Within r2SCAN+D3(BJ)-ATM, In5GaS8 (#82) (+2% axial strain in the [110] direction) is found to have a density of states N(E) averaged over approximately EF ± 0.4 eV of 0.245 states/eV per atom, a total energy per atom referenced to zero strain of 2.019 meV atom⁻¹ and a uniaxial tensile stress (negative in compression) of 1.381 GPa.
Ti4Zr3VGe4 (I-42m) was studied in r2SCAN meta-GGA, where its density of states N(E) averaged over approximately EF ± 0.4 eV equals 0.810 states/eV per atom and its Γ-point frequency of the computational cell's topmost phonon branch equals 291.8 cm-1.
Within r2SCAN meta-GGA, Rh is found to have a density of states N(E) averaged over approximately EF ± 0.4 eV of 1.353 states/eV per atom, a modulus of rigidity (Hill average) of 162.4 GPa, an E_Hill of 409.2 GPa, an elastic constant C11 of 448.5 GPa, an elastic constant C12 of 201.1 GPa and an elastic constant C44 of 194.9 GPa. In experiments on Rh (Fm-3m), the shear modulus is 154.2 GPa (single crystal, Voigt average of elastic constants measured at room temperature), the Young's modulus is 372 GPa (298 K), the C11 is 412.6 GPa (single crystal, 300 K), the C12 is 194 GPa (fcc, 300 K) and the C44 is 184.1 GPa (single crystal, 300 K).
SrZnInCdGa (C2) was studied in DFT (PBEsol), where its density of states N(E) averaged over approximately EF ± 0.4 eV equals 0.415 states/eV per atom, its Γ-point frequency of the computational cell's topmost phonon branch equals 197.7 cm-1 and its enthalpy of mixing ΔH_mix from the Imm2 end members SrZnInGa2 and SrZnInCd2 equals 28.94 meV atom⁻¹.
Within BEEF-vdW, SrCu2O3 (#59) (-1% axial strain in the [001] direction) is found to have a density of states N(E) averaged over approximately EF ± 0.4 eV of 0.328 states/eV per atom, a total energy per atom referenced to zero strain of 0.528 meV atom⁻¹ and a uniaxial tensile stress (negative in compression) of -0.917 GPa.
TaNb2Cu6In3 (Cmmm) was studied in optB88-vdW, where its density of states N(E) averaged over approximately EF ± 0.4 eV equals 0.490 states/eV per atom.
BaPd2Zn2 (#69) was studied in DFT (PBEsol), where its density of states N(E) averaged over approximately EF ± 0.4 eV equals 0.374 states/eV per atom and its Γ-point frequency of the computational cell's topmost phonon branch equals 187.3 cm-1.
Pt3Pd6TlCd2 (#12) was studied in WC, where its density of states N(E) averaged over approximately EF ± 0.4 eV equals 0.848 states/eV per atom.
Sr3LaFe4C4 (#107) (in the unit cell of Ca3LaFe4C4) was studied in HSE06 hybrid DFT, where its density of states N(E) averaged over approximately EF ± 0.4 eV equals 0.387 states/eV per atom.
Hf2W3VC6 (#156) was studied in LDA (VWN), where its density of states N(E) averaged over approximately EF ± 0.4 eV equals 0.409 states/eV per atom.
Pt9Al2Ga (#164) was studied in HSE06 hybrid DFT, where its density of states N(E) averaged over approximately EF ± 0.4 eV equals 0.478 states/eV per atom.
Within DFT (PBEsol), Zr2AgIn (#65) is found to have a density of states N(E) averaged over approximately EF ± 0.4 eV of 0.778 states/eV per atom and a Γ-point frequency of the computational cell's topmost phonon branch of 187.9 cm-1.
RuCo2Ni2 (#12) was studied in DFT (PBEsol), where its density of states N(E) averaged over approximately EF ± 0.4 eV equals 1.294 states/eV per atom, its spin polarisation of the electronic states near the Fermi level equals -32.48 % and its maximum local spin moment equals 1.705 Bohr magnetons.
Within HISS, Ca4Au4AsP3 (#42) is found to have a density of states N(E) averaged over approximately EF ± 0.4 eV of 0.153 states/eV per atom and an enthalpy of mixing ΔH_mix from the P-6m2 end members CaAuAs and CaAuP of 0.285 meV atom⁻¹.
SnPt3Se8 (#12) was studied in rev-vdW-DF2, where its density of states N(E) averaged over approximately EF ± 0.4 eV equals 0.216 states/eV per atom.
Within HSE06 hybrid DFT, Ba4Mg3ZnGe4 (#121) is found to have a density of states N(E) averaged over approximately EF ± 0.4 eV of 0.087 states/eV per atom, a Γ-point frequency of the computational cell's topmost phonon branch of 264.5 cm-1 and an enthalpy of mixing ΔH_mix from the P4/nmm end members BaMgGe and BaZnGe of 5.834 meV atom⁻¹.